cubic WCo$_2$Al (No. 225), FM ordering by SCAN => highest spin magnetic moment among all atomic sites 1.372 Bohr magnetons
triclinic NaMnO$_2$ (No. 2), under uniaxial strain of +1% in the [001] direction, other dimensions fixed by PBE+U => highest spin magnetic moment among all atomic sites 3.857 Bohr magnetons [experiment: unstrained NaMnO2 (P-1): ordered moment 2.92 μB (for Mn, neutron powder diffraction)]
monoclinic GdGa$_2$AlO$_6$ (No. 8), fixed InGa$_2$AlO$_6$ cell by DFT-PBEsol => highest spin magnetic moment among all atomic sites 6.765 Bohr magnetons
rhombohedral AlNb$_2$Mo$_3$Co$_7$ (No. 160) by DFT-PBEsol (remark: doubtful) => highest spin magnetic moment among all atomic sites 0.308 Bohr magnetons
Gd2ZnPtO6 (P21/c) by PBE+U => highest spin magnetic moment among all atomic sites 6.840 Bohr magnetons
monoclinic CaMg$_2$Fe$_2$Ga (No. 11) by DFT-PBE => highest spin magnetic moment among all atomic sites 2.210 Bohr magnetons
Cu$_2$ReBr$_6$, 2D form by DFT-HSE06 => highest spin magnetic moment among all atomic sites 2.626 Bohr magnetons
CsMnTiF6 (Imma) by DFT-r2SCAN => highest spin magnetic moment among all atomic sites 4.620 Bohr magnetons
orthorhombic SrEu$_2$Rh$_8$B$_6$ (No. 69) by PBE+U => highest spin magnetic moment among all atomic sites 6.710 Bohr magnetons
CdFeMn4O8 (F-43m) by DFT-r2SCAN => highest spin magnetic moment among all atomic sites 3.970 Bohr magnetons
rhombohedral MnNbO$_3$ (No. 161) by DFT-r2SCAN => highest spin magnetic moment among all atomic sites 4.460 Bohr magnetons
westerveldite (FeAs), under an applied pressure of 10 GPa by DFT-r2SCAN => highest spin magnetic moment among all atomic sites 1.612 Bohr magnetons [experiment: FeAs (MnP type, Pnma) at ambient pressure: ordered moment 0.5 μB (for Fe, double-helical magnetic order)]
trigonal ScVI$_6$ (No. 162) by DFT-HSE06 => highest spin magnetic moment among all atomic sites 2.100 Bohr magnetons
rhombohedral MnTi$_2$SnO$_6$ (No. 146), +2% biaxial (0001) strain at constant perpendicular cell length by DFT (LDA) => highest spin magnetic moment among all atomic sites 4.717 Bohr magnetons
orthorhombic ordered MnS$_{0.5}$Se$_{0.5}$ (No. 21), strained +3.38% in shear between [001] and [100] by TPSS => highest spin magnetic moment among all atomic sites 4.095 Bohr magnetons
hexagonal Mo3ReS8 (P-6m2, no. 187), +1.5% biaxial strain in the (0001) plane by PBE+D3(BJ) => highest spin magnetic moment among all atomic sites 0.341 Bohr magnetons, strain energy per atom 4.261 meV atom⁻¹, mean biaxial stress (tension positive) 2.890 GPa
CoRuGeSi (P21) by DFT-PBE => highest spin magnetic moment among all atomic sites 0.812 Bohr magnetons
tetragonal LiMnAs (No. 129) by BLYP => highest spin magnetic moment among all atomic sites 3.395 Bohr magnetons [experiment: ordered moment 3.72 μB (tetragonal, antiferromagnetic, for Mn, 1.6 K, neutron powder diffraction)]
orthorhombic Ba$_4$Sc$_2$Co$_2$O$_9$ (No. 69) by PBE+U => highest spin magnetic moment among all atomic sites 2.490 Bohr magnetons
orthorhombic V$_2$Rh$_4$O$_9$ (No. 55) by DFT-r2SCAN => highest spin magnetic moment among all atomic sites 2.020 Bohr magnetons
SnNiBr$_4$, 2D form, fixed CoNiBr$_4$ cell by DFT-PBE => highest spin magnetic moment among all atomic sites 1.306 Bohr magnetons
orthorhombic HfTi$_2$NbO$_8$ (No. 65) by DFT-PBEsol => highest spin magnetic moment among all atomic sites 0.250 Bohr magnetons
trigonal Sr$_2$VSnS$_6$ (No. 164), under an applied pressure of 6 GPa by DFT-HSE06 => highest spin magnetic moment among all atomic sites 1.048 Bohr magnetons
cubic Sr$_4$V$_3$RuO$_{12}$ (No. 229) by DFT-r2SCAN => highest spin magnetic moment among all atomic sites 1.120 Bohr magnetons